First-principles data

According to LDA, KNa2Cl3 [Immm] has an atomic volume of 23.3 Å3/atom.
According to GFN1-xTB (tight binding), Bi2Se3 [Pnma] (-2% biaxial strain in the (100) plane) has an atomic volume of 24.6 Å3/atom. In the lab, unstrained Bi2Se3 (Pnma) shows a volume of 28.11 Å³/atom (diffraction).
At the PBEsol level, NiSi [Pmmn] (+1.2% biaxial strain in the (010) plane) shows an atomic volume of 11.4 Å3/atom. When unstrained NiSi (Pnma) is measured, the volume is 12.09 Å³/atom (diffraction).
At the PBEsol level, MgZn4O5 [P3m1] (+0.5% biaxial strain in the (0001) plane) shows an atomic volume of 11.9 Å3/atom.